{"formula": "cubic perovskite strontium metagermanate", "case": "(110) surface plane", "xc": "r²SCAN", "E_surf [J m⁻²]": 1.31}
{"formula": "CdPb2As2", "sg": "R-3m, No. 166", "xc": "Ziman's formula (on r2SCAN's electron-phonon coupling, with PBEsol's spin-orbit correction)", "d ln ρ_e-ph/dT at T = 300 K (r2SCAN, SOC-corrected where applicable) [% per K]": 0.341}
{"formula": "HfCu2Al5", "sg": "I4/mmm", "xc": "r²SCAN", "total magnetic moment per atom [μB/atom]": 0.00}
{"formula": "Zn2InCr3S8", "sg": "R-3m, No. 166", "xc": "r²SCAN", "max. atomic moment [μ_B]": 2.77, "magnetic polarization J [T]": 0.00, "energy of the lowest non-ferromagnetic order relative to the ferromagnetic state [meV per magnetic atom]": -9}
{"formula": "Hf2Pd", "sg": "I4/mcm, No. 140", "case": "(332) surface plane", "xc": "r²SCAN", "E_surf [J m⁻²]": 1.88}
{"formula": "CuGaGeS4", "sg": "I-4", "xc": "Meep, on r2SCAN+rVV10 with the gap of HSE06", "wire grid polarizer contrast ratio at 365 nm [dB]": 13.5, "transmission of the wire grid at 365 nm [%]": 77}
{"formula": "kesterite AgCuZnSnSe4", "xc": "r²SCAN", "E_form [eV per atom]": -0.45}
{"formula": "Ca3BN3", "sg": "P4/mmm", "xc": "r²SCAN", "LTC in the direction of easiest heat flow at 300 K from the phonon Boltzmann equation at the r2SCAN level [W m-1 K-1]": 13.23}
{"formula": "YCu4Si2", "sg": "Cmmm, No. 65", "case": "(041) surface plane", "xc": "r²SCAN", "electron work function [eV]": 4.20}
{"formula": "Cu2SiTe3", "sg": "Cc, No. 9", "case": "temperature: 300, mass of: Cu, mass: 9.0", "xc": "Boltzmann equation in r2SCAN+rVV10, with Cu's mass set to 9", "r2SCAN Boltzmann-transport lattice thermal conductivity κ_lat at 300 K, averaged over x, y and z, with the mass of one element artificially changed [W m-1 K-1]": 16.86, "maximum directional κ_L at 300 K from the r2SCAN phonon Boltzmann transport equation with one element's mass modified [W m-1 K-1]": 17.90, "r2SCAN BTE phonon thermal conductivity κ_ph in the direction of poorest heat conduction at 300 K, with one element assigned a different mass [W m-1 K-1]": 16.21, "κ_L,max/κ_L,min at 300 K (r²SCAN, BTE, mass of one element modified)": 1.10, "orientationally averaged lattice thermal conductivity κ_l at 300 K with monoisotopic elements and mass substitution on one species (Peierls–Boltzmann equation, r2SCAN) [W m-1 K-1]": 18.00, "mean phonon Γ/ω at 300 K (r2SCAN BTE, atomic mass of one species altered) [%]": 1.30}
{"formula": "Zn2TaN3", "sg": "Cmc21, No. 36", "xc": "r²SCAN", "modulus of elasticity in shear [GPa]": 60, "tensile modulus [GPa]": 161}
{"formula": "PZN (Pb3ZnNb2O9)", "sg": "Cm, No. 8", "xc": "HSE06, on the structure from r2SCAN, of the electrons alone, at long wavelengths", "HSE06-calculated refractive-index anisotropy Δn": 0.110, "HSE06 refractive index": 2.350, "experiment": "Pb3ZnNb2O9 (perovskite): refractive index = 2.5 (single crystal, at 632.8 nm, in the basal plane, 293 K); Pb3ZnNb2O9 (rhombohedral, R3m): size of the birefringence = 0.013 (single crystal, 298 K, optically positive, no applied field)"}
{"formula": "Mg3TaIr4", "sg": "P4/mmm, No. 123", "xc": "the Boltzmann equation for a metal (r2SCAN, scaled by Ziman's formula, with PBEsol's spin-orbit correction)", "phonon-limited resistivity at 77 K from the Ziman formula (r2SCAN, including any spin-orbit correction) [μΩ-cm]": 0.86}
{"formula": "T2-phase Ta5GeB2", "xc": "r²SCAN", "modulus of elasticity in shear [GPa]": 168, "tensile modulus [GPa]": 412}
{"formula": "γ-selenious anhydride", "sg": "Pmc21, No. 26", "xc": "HSE06+D3", "E_form [eV per atom]": -0.65, "experiment": "SeO2 (P42/mbc): formation enthalpy = -225 kJ/mol (298 K, Kubaschewski thermochemical tables)"}
{"formula": "VMnCoGa", "sg": "P-43m, No. 215", "xc": "Meep, on r2SCAN", "wire grid polarizer contrast ratio at 365 nm [dB]": 38.9, "transmission of the wire grid at 365 nm [%]": 65}